| formula | space group | system | method | volume per atom [Å^3/atom] | expt. |
|---|---|---|---|---|---|
| ZrCl4 | P2/c, No. 13 | under uniaxial strain of -1.2% in the [100] direction | DFT (LDA) | 24.7 | unstrained ZrCl4 (P2/c): volume 27.82 Å³/atom (diffraction) |
| β-Si3N4 | P63/m | at 4 GPa, started as P63 | PBE+D3 | 10.5 | Si3N4 (P63/m) at ambient pressure: volume 10.40 Å³/atom (295 K, diffraction) |
| In2S3 | R-3m, No. 166 | - | optB88-vdW | 23.3 | In2S3 (R-3c): volume 21.83 Å³/atom (diffraction) |
| rock salt LiH | - | under uniaxial strain of -0.8% in the [111] direction | DFT-PBEsol | 7.8 | unstrained LiH (Fm-3m): volume 8.45 Å³/atom (diffraction) |
| delafossite PdCoO2 | R-3m | +1.2% uniaxial strain along [11-20] | DFT-PBE | 10.6 | - |
| VO2Br | P4/mmm | - | DFT-PBE | 17.1 | - |
| B1 LiCl | - | (110)-plane biaxial strain: -2% | PET-OMAD-S (machine-learned potential) | 15.8 | unstrained LiCl (Fm-3m): volume 17.00 Å³/atom (diffraction) |
| alpha-quartz GeO2 | - | - | DFT-PBEsol | 13.6 | volume 13.53 Å³/atom (diffraction) |
| LaB6 | Pm-3m, No. 221 | under 8 GPa pressure | DFT (LDA) | 9.5 | LaB6 (Pm-3m) at ambient pressure: volume 10.26 Å³/atom (diffraction) |
| La2AlLuO6 | P3m1 | - | DFT-PBE | 14.2 | - |
| Sc2YLaO6 | P4/mmm, No. 123 | - | SevenNet-0 (machine-learned potential) | 13.3 | - |
| HfLu2Ba | P-6m2, No. 187 | - | DFT-PBEsol | 29.7 | - |
| HgMg3STe3 | Pmm2, No. 25 | under uniaxial strain of +1% in the [100] direction | PET-MAD-S 1.6 (machine-learned potential) | 31.5 | - |
| vacancy-ordered double perovskite PtRb2I6 | - | - | PET-OMat-S (machine-learned potential) | 42.5 | volume 39.20 Å³/atom (diffraction) |
| Al3P2As | P-3m1 | +2% biaxial strain in the (0001) plane | GFN1-xTB (tight binding) | 17.3 | - |
| PtTe2 | P-3m1 | - | DFT (LDA) | 24.1 | volume 24.43 Å³/atom (diffraction) |
| SbP4TaO10 | Pc, No. 7 | (010)-plane biaxial strain: -1% | MACE-MPA-0 (machine-learned potential) | 15.1 | - |
| chalcopyrite AgInSe2 | I-42d | -2% biaxial strain in the (001) plane | DFT-PBEsol | 27.0 | unstrained AgInSe2 (I-42d): volume 27.00 Å³/atom (diffraction) |
| L12 FePd3 | - | (001)-plane biaxial strain: -1.2% | DFT-PBEsol | 13.9 | - |
| ScLa5O9 | P3m1, No. 156 | - | DFT-PBEsol | 15.4 | - |
| zinc blende InP | - | (110)-plane biaxial strain: +2.4% | GFN1-xTB (tight binding) | 27.4 | unstrained InP (F-43m): volume 25.03 Å³/atom (diffraction) |
| Al2CO | P-6m2, No. 187 | - | AM05 | 10.5 | - |
| AlGaInSb3 | Imm2, No. 44 | (100)-plane biaxial strain: -2% | PET-OMat-S (machine-learned potential) | 31.3 | - |
| LiI | Fm-3m | -3% biaxial strain in the (001) plane | DFT (LDA) | 23.4 | unstrained LiI (Fm-3m): volume 27.00 Å³/atom (diffraction) |